r2SCAN predicts that a neutral Pd-on-Nb antisite in Nb2Pd9Bi (P4/mmm) (24-atom cell) has a mean outward relaxation of the nearest neighbours around the defect of 0.022 Å and a largest atomic shift in the host crystal of 0.230 Å.

PBEsol gives the Mn₂GaGe (100) surface (I4mm) (film thickness 4.1 Å) (remark: doubtful) a WF of 4.3 eV.

MACE-MPA-0 (machine-learned potential) predicts that NbIr₂Rh (P4/mmm) has a formation energy from the elements of -0.6 eV/atom.

HSE03 gives a sheet of CrSb3S8 (R-3m) (1 layer) (remark: doubtful: this k-mesh is coarse for a metal) a WF of 5.5 eV.

r2SCAN gives the Pt₂Te (0001) surface (P6₃/mmc) (film thickness 4.3 Å) a specific surface energy of 2.1 J/m².

r2SCAN+rVV10 gives ordered W₀.₅Mo₀.₅S₀.₅Te₁.₅ (Cm) a unit cell dimension a of 6.886 Å, a cell parameter along the b axis of 27.88 Å and a unit-cell parameter c of 3.443 Å.

MACE-MPA-0 (machine-learned potential) gives a neutral missing C atom in gamma-K₂CO₃ (pure-element reservoirs, 24-atom supercell) (remark: doubtful: it relaxed to a cell whose proportions differ from the given one's by over 8%) an E_f of 6.8 eV.

r2SCAN+D3(BJ) predicts that the Li₂HCl (11-20) surface (R-3m) (film thickness 15.0 Å) (remark: doubtful: it includes the strain energy of another functional's geometry) has a specific surface energy of 0.4 J/m².

r2SCAN gives the (001) surface of GdAg2 (I4/mmm) (13.9 Å film) a magnetization M of 2.5 μB/atom.

HSE06 predicts that CoAsO₄ (Pnc2) has a theoretical widest DOS gap near the Fermi level EF of 3.300 eV and a theoretical energy gap between occupied and unoccupied states of 3.300 eV.

PBEsol predicts that ScPtIn₂ (Cmcm) has an electronic DOS in a window of about ±0.4 eV centered on the Fermi energy of 0.445 states/eV per atom.

r2SCAN+D3(BJ)-ATM predicts that the Cs₂SrZn₂S₄ (010) surface (C2/m) (film thickness 6.1 Å) has a valence band maximum below the vacuum level of 3.6 eV.

optPBE-vdW predicts that Ba4N4ClF (C2) has an electronic DOS in a window of about ±0.4 eV centered on the Fermi energy of 0.400 states/eV per atom.

r2SCAN predicts that a substitutional Re impurity at the In site in InBi (P4/nmm) (12.5% Re-doped) has an electronic DOS in a window of about ±0.4 eV centered on the Fermi energy of 0.630 states/eV per atom.

r2SCAN predicts that the NaNiO₆I (11-20) surface (P312) (film thickness 7.4 Å) has a magnetization M of 0.1 μB/atom.

r2SCAN predicts that the Zr₂CoGa (100) surface (P2₁/m) (film thickness 10.2 Å) has a specific surface energy of 1.4 J/m².

PBEsol gives the (001) surface of Zr2VTe4 (C2/m) (12.1 Å film) a WF of 4.7 eV.

r2SCAN gives Co₂PdCuO (P4/mmm) (remark: doubtful: the cell isn't fully relaxed) a volume per atom of 12 Å3/atom.

r2SCANh gives In2Ga4BP7 (Cm) a theoretical widest DOS gap near the Fermi level EF of 1.480 eV and a theoretical energy gap between occupied and unoccupied states of 1.480 eV.

HSE06 gives Ca4IrO6 (R-3c) a theoretical widest DOS gap near the Fermi level EF of 2.706 eV, a theoretical energy gap between occupied and unoccupied states of 0.988 eV and a max. atomic spin moment ms of 0.688 μ_B. In experiments on Ca4IrO6 (R-3c), the ordered moment is 0.42 μB (for Ir, 4 K, neutron powder diffraction).

PBEsol predicts that the VMoTaO₆ (100) surface (P-42₁m) (film thickness 7.1 Å) has a magnetization M of 0.1 μB/atom.

r2SCAN predicts that the ordered InP₀.₅As₀.₅ (100) surface (Pca2₁) (film thickness 10.9 Å) has a valence band maximum below the vacuum level of 5.2 eV.

r2SCAN+SOC predicts that a substitutional Bi impurity at the In site in L12 Pt₃In (substituted fraction x = 1/8) (remark: doubtful: it includes the strain energy of another functional's geometry) has a substitution energy of 1.6 eV.

HISS gives the (001) surface of Ca4In2O (I41/amd) (13.7 Å film) an electronic DOS in a window of about ±0.2 eV centered on the Fermi energy of 0.548 states/eV per atom.

r2SCAN predicts that the RuCoCu₂ (110) surface (P4/mmm) (film thickness 8.8 Å) (remark: doubtful) has a specific surface energy of 2.0 J/m².

PBEsol gives NbV3Mo2Si2 (Pmm2) a formation energy from the elements of -0.5 eV/atom.

r2SCAN predicts that the Mg₃Rh₂Zn₄ (100) surface (C2/m) (film thickness 16.6 Å) has a specific surface energy of 1.5 J/m².

HSE06 gives VOF₂ (P2₁/c) a theoretical energy gap between occupied and unoccupied states of 3.173 eV and a max. atomic spin moment ms of 0.807 μ_B.

r2SCAN gives a neutral missing Cs atom in Cs₂SrMgBi₂ (P-4m2) (pure-element reservoirs, 24-atom supercell) an E_f of 2.2 eV.

r2SCAN gives Sn substituting for Ta in TaFeRhZn (F-43m) (1 in 8) a substitution energy of 1.2 eV.

PBEsol predicts that a substitutional Pd impurity at the Pt site in BaMgPt₂Al (I-4m2) (substituted fraction x = 1/10) has a substitution energy of 0.5 eV.

BLYP predicts that Zr₃ON (R3c) has an electronic DOS in a window of about ±0.4 eV centered on the Fermi energy of 0.459 states/eV per atom.